1. clinopyroxene MgGeO₃ [C2/c, no. 15], ε_[001] = +2.4%, uniaxial: DFT (PBEsol) (remark: doubtful) mean distance to the nearest neighbour 1.809 Å, shortest distance from Ge to its first shell of neighbours 1.717 Å
2. Y2ScGaN4 [P2/m]: GW (G₀W₀@PBE) calculated band gap 1.06 eV
3. ordered Sn₀.₅Ge₀.₅Te [Pm, no. 6]: revPBE calculated band gap 0.24 eV
4. RbI [Pm-3m], on the lattice of CsI: PBEsol+SOC mean electron mass 0.30 m_e; vs experimental value: unstrained RbI (Fm-3m): electron mass 0.365 mₑ (the bare band mass, the polaron's being 0.72)